compound & space group & system & functional & remark & calculated energy gap [eV] & experiment \\
\hline
MoCrS2Se2 & P3m1 & -1.2% biaxial strain parallel to (0001) & HSE03 & - & 0.52 & - \\
MnCuCo2Pt2Ni2 & P4/mmm & - & DFT-PBE & - & 0.00 & - \\
V6OsGe & Pm-3 & - & revTPSS & - & 0.00 & - \\
cubic Na3Sb & - & - & GW (G0W0@PBE) & - & 1.11 & Na3Sb (hexagonal, P63/mmc): band gap = 1.1 eV (n-type photocathode) \\
InAlPAs & Pmm2 & P = 1.5 GPa & SCAN & - & 1.42 & - \\
Cd6S5Se & P3m1 & - & B3LYP & - & 2.13 & - \\
Hg2Zn2SeTe3 & Pm & +2% biaxial strain parallel to (001) & PBE+D4 & - & 0.00 & - \\
zinc-blende BP & F-43m & - & PBE0 & - & 2.80 & band gap = 2.2 eV (powder, optical spectroscopy) \\
CrCoNi2B4 & Pm & -0.75% biaxial strain in the (001) plane & DFT-r2SCAN & - & 0.00 & - \\
La2Ag3Cu3Al4 & Amm2 & -1.6% uniaxial strain parallel to [010] & PBE+D3(BJ) & - & 0.00 & - \\
Mg2AsCl & R3m & -3% biaxial strain parallel to (0001) & DFT-PBEsol & - & 0.00 & - \\
shandite Co3Sn2S2 & - & ↑↓↑↓ spin stacking of (0001) planes & DFT-r2SCAN & - & 0.00 & Co3Sn2S2 (R-3m): band gap = 0 eV (metallic, no gap) \\
ordered AlP0.5As0.5 & P-4m2 & shear strain of +1.8% between the [100] and [001] directions & PBE0 & - & 2.56 & - \\
ordered Sn0.5Si0.5C2 & P3m1 & - & DFT-PBEsol & - & 0.00 & - \\
ordered Hf0.25Zr0.75O2 & P-4m2 & shear strain of +1.8% between the [110] and [001] directions & HSE06@PBE & - & 6.17 & - \\
chalcopyrite BeSiN2 & I-42d & -1.6% uniaxial strain parallel to [001] & HSE06@PBE & - & 4.70 & - \\
cubic perovskite MgSnO3 & - & - & DFT-PBEsol & - & 0.60 & MgSnO3 (phase not stated): optical gap = 3.38 eV (film, direct allowed, spray-deposited from 1:1 Mg:Sn solution, annealed at 500 C, Tauc plot) \\
Sn3As4 & P63/m & - & PBE+D3 & - & 0.00 & - \\
SrMg2Bi2 & P-3m1 & - & DFT-HSE06 & - & 1.05 & - \\
PbCdTe2 & P3m1 & - & DFT-HSE06 & - & 1.01 & - \\
InS & - & sheet, +1.2% uniaxial strain along a shortest lattice vector & DFT-r2SCAN & - & 2.30 & - \\
VTaO4 & Cmmm & - & WC & - & 0.00 & - \\
GaAlBN3 & Cmcm & - & HSE06@PBE & - & 3.60 & - \\
CuZrWO6 & P42nm & - & DFT-HSE06 & doubtful: the step to a band edge, which was taken from another method's bands, may not hold here & 2.74 & - \\